Computed values

With MACE-MPA-0 (machine-learned potential), we obtain for Pt<sub>5</sub>Fe<sub>3</sub> [Pm] a volume of 15 Å³ per atom.
Experiment gives unstrained Cs2O (anti-CdCl2 type, R-3m) a = 4.256, c = 18.99 Å (single crystal, single-crystal X-ray diffraction) and a density of 4.71 g/cm³ (powder, calculated from measured lattice constants, X-ray density). Calculations on anti-CdCl2-type Cs<sub>2</sub>O (-2.25% biaxial strain in the (0001) plane) with PBEsol yield a lattice constant a of 4.032 Å, a lattice constant c of 21.14 Å, a density of 4.715 g/cm³, a mean distance to the nearest neighbour of 2.796 Å, a shortest distance from Cs to its first shell of neighbours of 2.796 Å and a longest distance from Cs to its first shell of neighbours of 2.796 Å.
Calculations on BiAlO<sub>3</sub> [R-3] with PBE+D3(BJ) (remark: doubtful: the cell may not be fully relaxed) yield a volume of 14 Å³ per atom.
With PBEsol, we obtain for Ga<sub>2</sub>In<sub>2</sub>As<sub>3</sub>Sb [P3m1] an energy of formation of -0.1 eV per atom.
Calculations on a freestanding sheet of MoTiSe<sub>2</sub>Te<sub>2</sub> with MS2 yield a density of states within about 0.2 eV of the Fermi level of 0.568 states/eV per atom.
In the lab, unstrained BaSiN2 (Cmce) shows a band gap of 4.1 eV (powder, diffuse reflectance). Calculations on BaSiN<sub>2</sub> [P3m1] (on the lattice of PbSiN2) with HSE06 yield a calculated smallest direct gap of 1.549 eV.
With LAK, we obtain for Sc2InAl3Cu3O12 [Cm] (remark: doubtful: it includes the strain energy of another functional's geometry) an energy of formation of -2.5 eV per atom.
Calculations on TiSiO4 [Cmmm] (on the lattice of SnSiO4) with HSE06 yield a calculated smallest direct gap of 2.437 eV.
With revTPSS, we obtain for InLaSeTe [R3m] (on the lattice of LaInSTe) a calculated smallest direct gap of 1.215 eV.
Calculations on ZnGeN<sub>2</sub> [R3m] with PBE yield a shear modulus (Hill average) of 74.13 GPa, a Young's modulus (Hill average) of 189.9 GPa, an elastic constant C11 of 259.8 GPa, an elastic constant C12 of 106.8 GPa, an elastic constant C13 of 69.62 GPa and an elastic constant C33 of 289.9 GPa.
Calculations on K<sub>2</sub>SbNbO<sub>6</sub> [P4/mmm] with PBE yield an energy of formation of -2.0 eV per atom.
With PET-OMat-S (machine-learned potential), we obtain for Cr<sub>4</sub>CdCoO<sub>8</sub> [F-43m] (remark: not the ground state) a longitudinal speed of sound in a polycrystal of 6.949 km/s, a transverse speed of sound in a polycrystal of 3.655 km/s and an elastic Debye temperature of 539.3 K.
Calculations on half-Heusler BiCuMg [F-43m] (+0.75% biaxial strain in the (110) plane) with PBEsol (remark: without LO-TO splitting) yield a top optical phonon of 196 cm⁻¹.
With vdW-DF-C09, we obtain for MnP-type FeP [Pnma] (+2% biaxial strain in the (010) plane) (remark: doubtful) a density of states within about 0.2 eV of the Fermi level of 0.210 states/eV per atom.
Calculations on InSn<sub>2</sub>Cu<sub>7</sub>Ag<sub>2</sub> [P3m1] with PBEsol yield a density of states within about 0.4 eV of the Fermi level of 0.249 states/eV per atom.
Calculations on alpha-CaF<sub>2</sub> (+1% biaxial strain in the (001) plane) with PBEsol yield a lowest optical phonon at the zone centre (negative if imaginary) of 243.7 cm⁻¹.
Calculations on Bi<sub>2</sub>Ca<sub>2</sub>Ba [Cmc2<sub>1</sub>] with PBE yield a volume of 39 Å³ per atom.
Calculations on Sn<sub>2</sub>PbBaO<sub>6</sub> [Pmm2] with SevenNet-l3i5 (machine-learned potential) yield a lowest optical phonon at the zone centre (negative if imaginary) of 35.33 cm⁻¹.
Calculations on a sheet of VO2 (on the lattice of NbO2) with LDA yield a density of states within about 0.2 eV of the Fermi level of 0.822 states/eV per atom, a largest spin moment on one atom of 0.000 μB and a spin polarisation near the Fermi level of -35.09 %.
With PET-MAD-S 1.6 (machine-learned potential), we obtain for AlIn<sub>2</sub>Sb<sub>3</sub> [P3m1] (on the lattice of Ga2AlSb3) (remark: without LO-TO splitting) a top optical phonon of 357 cm⁻¹.
Calculations on TiCsTeSe [Pmm2] with PBE yield a density of states within about 0.2 eV of the Fermi level of 0.645 states/eV per atom, a mean Fermi velocity of 1.180 10⁵ m/s, a spin polarisation near the Fermi level of 99.04 % and a largest spin moment on one atom of 1.262 μB.
With rev-vdW-DF2, we obtain for In<sub>2</sub>SeS [Pnma] a hole mass (harmonic mean over directions) of 0.160 m_e and an energy relative to the Pm order of 0.562 meV/atom.
With MACE-MPA-0 (machine-learned potential), we obtain for SnSiO4 [Pc] a lowest optical phonon at the zone centre (negative if imaginary) of 53.87 cm⁻¹.
Calculations on a sheet of TaWS4 (+4.5% biaxial strain in its plane) with PBE (remark: without LO-TO splitting) yield a top optical phonon of 388 cm⁻¹.